Formula & Space group & Case & Theory & Remark & Result & observed \\
\hline
CaP3 & C2/m & - & r²SCAN & - & frequency of the lowest Γ-point optical mode (negative values denote imaginary frequencies) 66.07 cm⁻¹ & - \\
Y3InO & Pm-3m & on the lattice of Y3AlO & GGA-PBEsol & - & electron-phonon coupling constant λ 0.297; mean free path of electrons at 300 K 7.858 nm & - \\
Ba2CuNiGe6 & Amm2 & at 4 GPa & GGA-PBEsol & - & mean atomic volume 19.1 Å³ per atom & - \\
Sr2CaBN3 & P4/mmm & - & GGA-PBEsol & - & mean atomic volume 16.2 Å³ per atom & - \\
Ru2Ti2CN & Pm & - & GGA-PBEsol & doubtful: it relaxed to a cell whose proportions differ from the given one's by over 8% & compression modulus 258 GPa & - \\
In3Ga2As4Sb & R3m & - & r²SCAN & - & E_form -0.32 eV/atom & - \\
NiAu4 & I4/m & - & HISS & - & computed Eg 0.00 eV & - \\
CoSi2 & Cmce & - & HSE06 & - & computed Eg 0.00 eV & - \\
Ag2HfP2 & P-3m1 & - & GGA-PBEsol & - & frequency of the lowest Γ-point optical mode (negative values denote imaginary frequencies) 76.94 cm⁻¹ & - \\
CuAl & P6/mmm & - & r2SCAN-L & - & mean atomic volume 15.0 Å³ per atom & CuAl (C2/m): volume = 14.03 Å³/atom (diffraction) \\
Ti3S2Te4 & P3m1 & at 4 GPa & rVV10 & doubtful: the average over energy may be far from the value at the Fermi level itself, and can even change the other way & electronic DOS in a window of about ±0.2 eV centered on the Fermi energy 0.488 states/eV per atom & - \\
CrGa & Cmcm & - & LDA & - & electronic DOS in a window of about ±0.2 eV centered on the Fermi energy 1.154 states/eV per atom; avg. Fermi velocity vF 2.093 10⁵ m/s; DOS spin polarization near EF 25.26 %; largest single-site spin moment (m_max) 0.557 μB & - \\
LuNbS4 & C2/c & - & GGA-PBEsol & - & compression modulus 84 GPa & - \\
MoP2 & Cmc21 & +2% biaxial strain in the (100) plane, other dimensions held & GGA-PBEsol & - & frequency of the lowest Γ-point optical mode (negative values denote imaginary frequencies) 207.2 cm⁻¹ & - \\
Hf2ZrTiSe8 & C2/m & - & r²SCAN & doubtful: it includes the strain energy of another functional's geometry & E_form -1.48 eV/atom & - \\
AgScS2 & P-4m2 & - & BEEF-vdW & - & compression modulus 50 GPa & - \\
Cd3Zn3S2Se4 & Cm & - & HSE12s & - & computed minimum direct band gap 2.181 eV & - \\
Au2SnSb & R-3m & - & optB88-vdW & - & frequency of the lowest Γ-point optical mode (negative values denote imaginary frequencies) 74.93 cm⁻¹ & - \\
Si3P4 & P63/m & - & r²SCAN & - & mean atomic volume 21.5 Å³ per atom & - \\
MgGa2SiP4 & I-42m & - & GGA-PBEsol & - & n∞ (orientational average) 3.161 & - \\
ZnScSe2 & R-3m & - & SCAN & - & electronic DOS in a window of about ±0.2 eV centered on the Fermi energy 0.530 states/eV per atom; avg. Fermi velocity vF 3.270 10⁵ m/s & - \\
InAsO3 & R3m & - & GGA-PBEsol & - & me* 0.45 mₑ & - \\
SrRuNiO6 & P312 & - & HSE06 & doubtful: the run may have ended in a false, metastable or unconverged electronic or spin state & computed Eg 0.00 eV & - \\
TiInSeS & R3m & - & GGA-PBEsol & - & E_form -0.97 eV/atom & - \\